First-principles data

Crystal; Space group; Method; Result; experiment
cubic silver oxide; Pn-3m, #224; HSE06; formation energy -0.06 eV per atom; formation enthalpy -31.05 kJ/mol (298.15 K)
Cr2VWO8; Imm2; r²SCAN+U; formation energy -2.33 eV per atom; -
MnNbO4; I41md; a test of r²SCAN's magnetic order (no splitting calculated); mean altermagnetic splitting in HSE06 0.000 eV; -
monoclinic Ba2LaPaO6; P21/c, #14; r2SCAN; formation energy -3.57 eV per atom; -
monoclinic RbY2SbSe5; Pm, #6; HSE06; calculated band gap 1.88 eV; -
orthorhombic K2AuP; Cmcm, #63; HSE06; volume 28.7 Å³ per atom; volume 27.90 Å³/atom (diffraction)
orthorhombic NaYCl4; Imma, #74; HSE06; calculated band gap 5.66 eV; -
Mn11SiO24; Cmmm; r²SCAN+U; "largest atomic moment 2.53 μB; magnetisation 0.00 T; lead of parallel spins over the best other order -32 meV per magnetic atom"; -
rhombohedral InRh(BO3)2; R-3, #148; r²SCAN+rVV10; magnetic moment 0.00 μB per atom; -
hexagonal LuThTaO6; P-6, #174; r2SCAN; formation energy -3.46 eV per atom; -
monoclinic KLi3Zr2Br12; C2, #5; r2SCAN; volume 31.7 Å³ per atom; -
cubic silver hydrosulfide; P213, #198; r2SCAN; magnetic moment 0.00 μB per atom; -